cubic ZIS in Fd-3m, #227 by PBEsol -> volume 21.2 Å³ per atom [measured: volume = 21.21 Å³/atom (diffraction)]
Ho2MnGe3 in P6/mmm, #191 by PBE -> ΔHf -0.53 eV atom⁻¹